Calculated properties

With r2SCAN+rVV10, we obtain for Pt3Ag2Au4 (space group C2/m) a net magnetization of 0.00 μB/atom.

With r²SCAN, we obtain for Li$_4$BaSrCaSi$_2$N$_6$ (space group P1, No. 1) a net magnetization of 0.00 μB/atom.

Calculations on a (100) slab of Zr$_8$ZnAl$_5$ (space group Cmmm, No. 65) with r²SCAN yield an electron work function of 4.27 eV.

Calculations on X2-yttrium orthosilicate (space group C2/c, No. 15) with HSE06 yield a formation energy per atom of -3.52 eV atom⁻¹. In experiments on it, the formation enthalpy is -2868 kJ/mol, or -3.716 eV/atom (high-temperature drop solution calorimetry).